Calculated properties

Within GGA-PBEsol, Mg$_5$S$_3$SeTe (R3m, #160) is found to have a volume per atom of 25.2 Å³/atom.
Within SG4, ZrPtSi$_2$ (R$\bar{3}$m, #166) is found to have a volume per atom of 16.0 Å³/atom.
CuNiGe$_3$O$_8$ (Cm, #8) (-0.75% biaxial strain in the (100) plane) was studied in BEEF-vdW (remark: doubtful: the cell isn't fully relaxed), where its volume per atom equals 10.7 Å³/atom.
Measurements on unstrained TeO3 (R-3c) find an optical gap of 3.1 eV (at an unstated temperature, by diffuse reflectance). TeO$_3$ (R$\bar{3}$c, #167) (+2.4% biaxial strain in the (0001) plane, other dimensions held) was studied in MN12-SX, where its computed band gap equals 2.90 eV.
W$_3$SnS$_7$Se (P3m1, #156) was studied in DFT-LDA, where its volume per atom equals 18.4 Å³/atom.
Mg$_2$CdZnO$_4$ (R3m, #160) was studied in PET-OMAD-S (machine-learned potential), where its incompressibility equals 154 GPa.
Within HSE, Co$_2$ZnGe$_2$ (P$\bar{3}$m1, #164) is found to have a volume per atom of 13.1 Å³/atom.
Within HSE, Ba4Zn2As3P (Cm) is found to have a volume per atom of 30.2 Å³/atom.
Within HSE12s, Sc$_2$ZrN$_3$ (Immm, #71) is found to have an incompressibility of 244 GPa.
Y3AsS2 (P-3m1) was studied in DFT-LDA, where its electronic density of states near the Fermi level (within about 0.4 eV) equals 0.377 states/eV per atom.
Within DD-RSH-CAM, MgZn$_4$SeTe$_4$ (Imm2, #44) is found to have a computed band gap of 2.65 eV.
Zr$_4$Ga$_3$Si$_5$ (Cm, #8) was studied in PET-OMat-S (machine-learned potential), where its incompressibility equals 107 GPa.